First-principles data

Formula & Symmetry & System & experiment & Functional & Remark & Result \\
\hline
ordered Sr0.5Ca0.5RuO3 & I-42m & - & - & r2SCAN meta-GGA & - & unit-cell parameter a 5.454 angstrom; c lattice constant 7.960 angstrom; ρ_calc 5.972 g/cm^3; mean NN distance 2.083 angstrom \\
HgSTe4 & Pmmn & - & - & GGA-PBE & doubtful: it includes the strain energy of another functional's geometry & E_f 0.15 eV atom⁻¹ \\
BN & F-43m & - & formation enthalpy = -266.9 kJ/mol (powder, 298.15 K, fluorine bomb calorimetry) & DFT-LDA & - & E_f -1.64 eV atom⁻¹ \\
ordered Hf0.25Ti0.75O2 & Cm & (001) in-plane biaxial strain of -0.75% & - & GGA-PBE & - & longest center-to-vertex distance in the Ti coordination polyhedron 1.997 angstrom; ε_⊥ (normal to the (001) plane) 0.915 % \\
bismuth antimonide & R3m & - & - & PET-OMat-S (machine-learned potential) & - & mean atomic volume 34.3 A^3/atom \\
ordered CuIn0.5Al0.5Te2 & I-4 & uniaxial strain ε = +1.2% along [110] & - & DFT-LDA & doubtful: it includes the strain energy of another functional's geometry & total energy per atom referenced to zero strain 2.005 meV/atom \\
alpha-lithium aluminum oxide & - & (0001) in-plane biaxial strain of -0.5% & - & GGA-PBEsol & - & ε_⊥ (normal to the (0001) plane) 0.123 % \\
ordered Sc0.25Ga0.25Al0.5N & P-42m & (001) in-plane biaxial strain of +0.8% & - & PET-MAD-S 1.6 (machine-learned potential) & - & mean atomic volume 11.7 A^3/atom \\
CdY2S4 thiospinel & - & - & - & DFT-LDA & - & hole effective mass m_h* harmonically averaged over directions 0.462 m_e \\
wurtzite ZnO & P63mc & at 4 GPa & ZnO (P63mc) at ambient pressure: band gap = 3.3 eV (298 K) & GGA-PBE & - & computed energy band gap 0.83 eV \\
CrTa5C6 & Cmmm & - & - & MACE-MPA-0 (machine-learned potential) & - & mean atomic volume 10.8 A^3/atom \\
MoNb5N6 & Amm2 & - & - & GGA-PBE & - & E_f -0.99 eV atom⁻¹ \\